First-principles data

crystal; symmetry; case; functional; volume [Å³/atom]; measured
ordered Zr₀.₂₅Ti₀.₇₅O₂; C222; +3% biaxial strain in the (010) plane; PBE; 13; -
LiAg; P3m1; -; PBE; 18; LiAg (Pm-3m): volume = 15.90 Å³/atom (diffraction)
ordered WSe₁.₅Te₀.₅; P3m1; P3m1 order with 6% unlike pairs; PET-OMAD-S+D3(BJ) (machine-learned potential); 20; -
SnWO₅; Pmma; -1.6% biaxial strain in the (001) plane; rev-vdW-DF2; 15; -